First-principles data

Compound	Symmetry	System	Functional	Remark	Result	experiment
UGe$_3$	No. 221	nonmagnetic calculation	r2SCAN	-	volumetric mass density 10.35 g cm⁻³; energy of cohesion 4.54 eV per atom; DOS at the Fermi level 0.803 per eV per atom	UGe3 (Cu3Au type, Pm-3m): density 10.245 g/cm³ (X-ray)
Ca2Ga3	Fdd2	(331) surface	r2SCAN	on the second side of (331), next to Ca and Ga	r2SCAN final-state (FS) energy of H$_2$ split into neighbouring adsorbates -1.21 eV	-
La$_{16}$RhSi$_{11}$	No. 81	-	r2SCAN	-	magnetization M 0.00 Bohr magnetons per atom	-
KNd$_2$CuS$_4$	No. 63	-	HSE06	-	V/N 24.8 Å^3/atom	volume 24.27 Å³/atom (diffraction)